First-principles data

Ca$_{3}$OSn (space group Pm-3m), on the lattice of Sr3SnO
functional: PBE
shear modulus (Hill average): 26.23 GPa
Young's modulus (Hill average): 55.36 GPa
elastic constant C11: 44.90 GPa
elastic constant C12: 8.67 GPa
elastic constant C44: 33.61 GPa
Poisson's ratio (Hill average): 0.055

BrCdI, sheet, +1.6% biaxial strain in its plane
functional: r²SCAN
calculated smallest direct gap: 3.132 eV

AgBP2S6, sheet, -1.5% biaxial strain in its plane
functional: PBEsol
remark: doubtful
mean electron mass: 0.69 electron masses

CoFeO$_{4}$, sheet
functional: PBE
net moment: 0.50 μB per atom

MgO$_{3}$Zn$_{2}$ (space group P-3m1), +4.5% biaxial strain in the (0001) plane
functional: GW (G₀W₀@PBE)
calculated band gap: 2.91 eV
experimental value: MgO3Zn2 (alloy, P63mc): band gap 3.99 eV (film, optical transmission)

NbSe$_{2}$, sheet, +1.5% uniaxial strain in its plane, at right angles to a shortest lattice vector
functional: r²SCAN
density of states within about 0.2 eV of the Fermi level: 0.907 states/eV per atom

Bi3Sb2Te5 (space group R-3m), at 3 GPa
functional: PBEsol
density of states within about 0.2 eV of the Fermi level: 0.518 states/eV per atom

Li$_{2}$NbS$_{6}$Ta (space group R-3)
functional: PW91
density of states within about 0.2 eV of the Fermi level: 0.047 states/eV per atom

Hf2Zr2C3N (space group R-3m)
functional: PBE
density of states within about 0.2 eV of the Fermi level: 0.148 states/eV per atom

Ca$_{3}$O$_{4}$Sr (space group C2/m)
functional: MACE-MPA-0 (machine-learned potential)
volume: 15.0 Å³ per atom

Cs$_{2}$I$_{6}$LiSb (space group Fm-3m)
functional: r²SCAN
lattice constant a: 12.01 Å
density: 4.432 g/cm³
mean distance to the nearest neighbour: 3.244 Å

cubic GeMg$_{2}$
functional: r²SCAN
density: 3.137 g/cm³
mean distance to the nearest neighbour: 2.752 Å
lattice constant a: 6.355 Å
mean distance from the Ge site to its 8 nearest neighbours: 2.752 Å
experimental value: density 3.08 g/cm³ (antifluorite), a = 6.38 Å (300 K)

CdGe$_{2}$O$_{6}$Zn (space group R3)
functional: WC
volume: 10.7 Å³ per atom

B$_{2}$CoFeNi$_{2}$ (space group Fmm2)
functional: PBE
density of states within about 0.2 eV of the Fermi level: 0.928 states/eV per atom
spin polarisation near the Fermi level: -36.00 %
largest spin moment on one atom: 1.834 μB

hexagonal BN
functional: rev-vdW-DF2
calculated smallest direct gap: 3.569 eV
experimental value: BN (hexagonal (layered), P63/mmc): smallest direct gap 6.42 eV (film, 300 K, photocurrent excitation spectroscopy)

TiSSe (space group P3m1)
functional: PBE+D3(BJ)
density of states within about 0.4 eV of the Fermi level: 0.400 states/eV per atom

B3 AlSb, at 0.5 GPa
functional: PBE
density: 4.141 g/cm³
mean distance to the nearest neighbour: 2.686 Å
shortest distance from Al to another atom: 2.686 Å
experimental value: AlSb (cubic, F-43m) at ambient pressure: density 4.26 g/cm³ (298 K)

CuMg$_{14}$MnO$_{16}$ (space group P4/mmm), -1.6% biaxial strain in the (001) plane
functional: PBEsol
lattice constant a: 8.334 Å
lattice constant c: 4.245 Å
density: 4.026 g/cm³
mean distance to the nearest neighbour: 2.055 Å
shortest distance from Mn to its first shell of neighbours: 2.064 Å
longest distance from Mn to its first shell of neighbours: 2.123 Å

RuY$_{3}$ (space group Pnma), -2% biaxial strain in the (001) plane
functional: PBEsol
longest distance from Y to its first shell of neighbours: 2.936 Å
strain normal to the (001) plane: 1.911 %

FeMnNi$_{2}$ (space group C2/m), +1% uniaxial strain along [100]
functional: PBE
remark: not the ground state
density of states within about 0.2 eV of the Fermi level: 1.498 states/eV per atom
mean Fermi velocity: 2.210 10⁵ m/s
spin polarisation near the Fermi level: 5.25 %
largest spin moment on one atom: 2.145 μB
energy relative to the unstrained cell: 0.901 meV/atom
uniaxial stress, positive in tension: 2.890 GPa

BiSb$_{3}$Se$_{4}$Te$_{2}$, sheet, +0.8% biaxial strain in its plane
functional: HSE06@PBE
ionization potential: 5.91 eV

AgB$_{3}$P$_{3}$ (space group Pm)
functional: LDA
volume: 16.1 Å³ per atom

BaSrTi2O6 (space group Fm-3m), +0.5% uniaxial strain along [110]
functional: r²SCAN
mean electron mass: 0.62 electron masses

α-quartz O$_{2}$Si, +2% uniaxial strain along [0001], other dimensions held
functional: PBE0@PBE
calculated band gap: 8.38 eV
experimental value: unstrained O2Si (quartz, P3121): band gap 9.0 eV (approximate)

In$_{2}$Se$_{4}$Zn (space group Fd-3m)
functional: PBE
volume: 26.4 Å³ per atom
experimental value: In2Se4Zn (I-4): volume 26.60 Å³/atom (diffraction)

SnGe (space group P-3m1)
functional: SCAN
energy of formation: 0.05 eV per atom

NbRuO4 (space group Cmmm), +1% biaxial strain in the (010) plane
functional: r²SCAN
remark: doubtful
energy relative to the unstrained cell: 4.258 meV/atom

HfO$_{6}$Zr$_{2}$ (space group I4/mmm), at 3 GPa
functional: r²SCAN
lattice constant a: 3.573 Å
lattice constant c: 15.16 Å
density: 7.838 g/cm³
mean distance to the nearest neighbour: 2.185 Å
shortest distance from Zr to its first shell of neighbours: 2.192 Å
longest distance from Zr to its first shell of neighbours: 2.194 Å

GeO$_{6}$Si$_{2}$ (space group C2), -1.2% uniaxial strain along [001]
functional: PBEsol
calculated smallest direct gap: 4.864 eV

KMgSb (space group P4/nmm)
functional: RPBE
energy of formation: -0.58 eV per atom

N$_{2}$ScY (space group P3m1)
functional: PBE
bulk modulus: 130 GPa

MoS$_{4}$W (space group P-6m2), +2% biaxial strain in the (0001) plane
functional: LDA
energy relative to the unstrained cell: 12.10 meV/atom
mean in-plane stress, positive in tension: 5.765 GPa